PET-OMAD-S (machine-learned potential) predicts that PtZnGe2 in P-3m1 has a Voigt–Reuss–Hill shear modulus of 12.89 GPa, an isotropic Young's modulus in the Voigt–Reuss–Hill (VRH) scheme of 36.81 GPa, a C11 of 89.23 GPa, a C12 of 80.90 GPa, a C13 of 62.20 GPa and a C33 of 210.8 GPa. PET-MAD-S 1.6+D3(BJ) (machine-learned potential) gives ScBaGeH in P-6m2 a Voigt–Reuss–Hill shear modulus of 32.41 GPa, an isotropic Young's modulus in the Voigt–Reuss–Hill (VRH) scheme of 80.02 GPa, a VRH Poisson's ratio of 0.234, a longitudinal acoustic velocity (polycrystalline average) of 4.445 km/s, a polycrystalline shear wave velocity of 2.618 km/s and a ΘD (elastic) of 306.1 K. EAM (force field) gives Al2CoTi in P3m1 (remark: doubtful: it relaxed to a cell whose proportions differ from the given one's by over 8%) a Voigt–Reuss–Hill shear modulus of 33.55 GPa, an isotropic Young's modulus in the Voigt–Reuss–Hill (VRH) scheme of 89.42 GPa, a C11 of 157.4 GPa, a C12 of 81.16 GPa, a C13 of 51.80 GPa and a C33 of 128.9 GPa. PET-OMat-S (machine-learned potential) predicts that nickel monoxide (NiO) in Fm-3m (remark: not the ground state) has a Voigt–Reuss–Hill shear modulus of 91.71 GPa, an isotropic Young's modulus in the Voigt–Reuss–Hill (VRH) scheme of 234.9 GPa, a C11 of 329.3 GPa, a C12 of 103.1 GPa, a C44 of 79.67 GPa and a VRH Poisson's ratio of 0.281. Experiment gives NiO (Fm-3m) a shear modulus of 84 GPa (298 K, fully dense), a Young's modulus of 231.9 GPa (single crystal, 298 K), a C11 of 271 GPa (298 K, ultrasonic), a C12 of 125 GPa (298 K, ultrasonic), a C44 of 105 GPa (298 K, ultrasonic) and a Poisson's ratio of 0.28 (single crystal, 298 K). SevenNet-0 (machine-learned potential) predicts that ordered PbHf0.5Ti0.5O3 in P4mm has a Voigt–Reuss–Hill shear modulus of 42.96 GPa, an isotropic Young's modulus in the Voigt–Reuss–Hill (VRH) scheme of 112.7 GPa, a relative energy vs. the Imm2 polymorph of -11.26 meV atom⁻¹, a VRH Poisson's ratio of 0.312, a longitudinal acoustic velocity (polycrystalline average) of 4.221 km/s and a polycrystalline shear wave velocity of 2.208 km/s. PBE predicts that Ba2S3 in I41md has a Voigt–Reuss–Hill shear modulus of 12.51 GPa, an isotropic Young's modulus in the Voigt–Reuss–Hill (VRH) scheme of 33.30 GPa, a C11 of 59.32 GPa, a C12 of 3.67 GPa and a C13 of 27.58 GPa. SevenNet-l3i5 (machine-learned potential) gives ordered YSc0.5Ga0.5N2 in I4/mmm a Voigt–Reuss–Hill shear modulus of 96.28 GPa, an isotropic Young's modulus in the Voigt–Reuss–Hill (VRH) scheme of 243.2 GPa, a C11 of 309.9 GPa, a C12 of 99.79 GPa, a C13 of 120.5 GPa and a C33 of 244.8 GPa. PET-OMat-S (machine-learned potential) gives AsInP2 in Cm a Voigt–Reuss–Hill shear modulus of 25.32 GPa and an isotropic Young's modulus in the Voigt–Reuss–Hill (VRH) scheme of 61.70 GPa. SevenNet-0 (machine-learned potential) gives ordered Sn0.25Ge0.25Si0.5O2 in P2/m a Voigt–Reuss–Hill shear modulus of 128.2 GPa, an isotropic Young's modulus in the Voigt–Reuss–Hill (VRH) scheme of 327.0 GPa, a maximum zone-centre phonon frequency ω_max of the modelled cell of 892.6 cm^-1 and a configurational energy (Pmmm ordering taken as zero) of -21.53 meV atom⁻¹. CHGNet 0.3.0 (machine-learned potential) predicts that silicon-XII has a Voigt–Reuss–Hill shear modulus of 11.66 GPa, an isotropic Young's modulus in the Voigt–Reuss–Hill (VRH) scheme of 31.30 GPa, a ΔE vs. the cubic diamond phase of 155.6 meV atom⁻¹, a VRH Poisson's ratio of 0.342, a Vickers hardness predicted by an empirical model of 1.761 GPa and a longitudinal acoustic velocity (polycrystalline average) of 4.391 km/s. In experiments on Si (Fd-3m), the shear modulus is 65 GPa (single crystal, approximate), the Poisson's ratio is 0.279, the microindentation hardness is 11.27 GPa and the longitudinal speed of sound is 8.95 km/s (298 K, isotropic average from elastic moduli). In experiments on Si (phase not stated), the Young's modulus is 165 GPa (melt-infiltrated phase in composite matrix, nanoindentation). SevenNet-0 (machine-learned potential) predicts that MnFePtNi9 in Amm2 has a Voigt–Reuss–Hill shear modulus of 58.55 GPa and an isotropic Young's modulus in the Voigt–Reuss–Hill (VRH) scheme of 159.7 GPa. PBEsol+D3(BJ) gives zinc blende gallium antimonide in F-43m a Voigt–Reuss–Hill shear modulus of 32.05 GPa, an isotropic Young's modulus in the Voigt–Reuss–Hill (VRH) scheme of 81.11 GPa, a C11 of 87.25 GPa, a C12 of 42.89 GPa and a C44 of 41.01 GPa. Measurements on it find a shear modulus of 34.2 GPa (isotropic average of measured elastic constants), a Young's modulus of 76 GPa (cubic, 298 K), a C11 of 88.4 GPa (cubic, single crystal), a C12 of 40.33 GPa (298 K, ultrasonic wave velocities) and a C44 of 43.3 GPa (zincblende, single crystal).